Calculated properties

HSE06 gives Ag2CdSiSeTe3 in P1 (P1 order with 42% unlike pairs) a calculated band gap E<sub>g</sub> of 0.9 eV.
ωB97X gives Mg<sub>2</sub>Hg<sub>4</sub>SSe<sub>5</sub> in P3m1 (-3% equibiaxial strain in (0001), other strain components zero) a calculated band gap E<sub>g</sub> of 4.6 eV.
r2SCAN predicts that ordered CsCaAs<sub>0.25</sub>P<sub>0.25</sub>Sb<sub>0.5</sub> in C2 has a calculated band gap E<sub>g</sub> of 2.0 eV.
HSE06 gives MgSc<sub>2</sub>SnO<sub>6</sub> in R3 a calculated band gap E<sub>g</sub> of 5.5 eV.
PBEsol gives Eu2Pd2Ag in C2/c a calculated band gap E<sub>g</sub> of 0.0 eV.
HSE06 gives HfPdSb in P-62m (+1% biaxial strain parallel to (0001)) a calculated band gap E<sub>g</sub> of 0.0 eV.
LDA predicts that kesterite Cu<sub>2</sub>ZnSnSe<sub>4</sub> in I-4 (+2.25% biaxial strain parallel to (110)) has a calculated band gap E<sub>g</sub> of 0.0 eV. As measured, unstrained Cu2ZnSnSe4 (I-4) has a band gap of 1.0 eV (direct).
LDA gives Ni<sub>3</sub>P in I-4 a calculated band gap E<sub>g</sub> of 0.0 eV. Experiment gives it a band gap of 0 eV (a metal, no gap).
HSE06 predicts that K<sub>2</sub>PbMnV<sub>2</sub>O<sub>8</sub> in P-3m1 (lattice parameters set to K<sub>2</sub>BaMnV<sub>2</sub>O<sub>8</sub> values) has a calculated band gap E<sub>g</sub> of 4.0 eV.
HSE06+D3(BJ) predicts that HfTiSe2Te2 in Cm has a calculated band gap E<sub>g</sub> of 0.0 eV.
HSEsol gives Sc4RuNi2Zn in R-3m a calculated band gap E<sub>g</sub> of 0.0 eV.
r2SCAN+D3(BJ)+SOC gives TaSn<sub>3</sub>SSe<sub>7</sub> in P3m1 a calculated band gap E<sub>g</sub> of 0.0 eV.
r2SCAN gives KAlHf<sub>2</sub>O<sub>6</sub> in Amm2 a calculated band gap E<sub>g</sub> of 3.2 eV.
PBEsol predicts that Sr<sub>2</sub>RuZnO<sub>6</sub> in C2/m has a calculated band gap E<sub>g</sub> of 0.0 eV.
HSE06 predicts that ordered LaFeSi<sub>0.5</sub>Ge<sub>1.5</sub> in P1 has a calculated band gap E<sub>g</sub> of 0.0 eV.
HSE06 gives ordered Mg<sub>0.5</sub>Hg<sub>0.5</sub>S in Cm (-1% biaxial strain parallel to (001)) a calculated band gap E<sub>g</sub> of 2.1 eV.
rev-vdW-DF2 gives PtSe2 in Pa-3 a calculated band gap E<sub>g</sub> of 0.0 eV. Experiment gives PtSe2 (1T, P-3m1) a band gap of 0.62 eV (film, bilayer, scanning tunneling spectroscopy).
r2SCAN predicts that LiNaSO<sub>4</sub> in I-4 has a calculated band gap E<sub>g</sub> of 6.2 eV.
HSE06 predicts that Pb2SnI6 in R-3m has a calculated band gap E<sub>g</sub> of 2.6 eV.
HSE06 predicts that Cd<sub>2</sub>HgSe<sub>3</sub> in P3m1 has a calculated band gap E<sub>g</sub> of 0.5 eV.
PBEsol gives Pd<sub>2</sub>CuSn in Fm-3m (under 4 GPa) a calculated band gap E<sub>g</sub> of 0.0 eV.
r2SCAN gives C24H56BiI9N4 in P-1 (+3% uniaxial strain along [010], other dimensions held) a calculated band gap E<sub>g</sub> of 2.3 eV. Experiment gives unstrained C24H56BiI9N4 (P-1) an optical gap of 1.58 eV (absorption onset).
HSE06 gives LaAl4ScO9 in Cm a calculated band gap E<sub>g</sub> of 3.5 eV.
GW (G0W0 from HSE06) gives Zn<sub>2</sub>HfSe<sub>4</sub> in I-42m a calculated band gap E<sub>g</sub> of 2.8 eV.